First-principles data

compound; space group; case; functional; result; measured
GaPO4; I-4; -; DFT-HSE06; computed bandgap 6.86 eV; GaPO4 (P3121): band gap = 7.1 eV
tungsten digermanide; I4/mmm; under biaxial strain of +2% in the (001) plane; SevenNet-l3i5 (machine-learned potential); average volume per atom 15.9 A^3/atom; -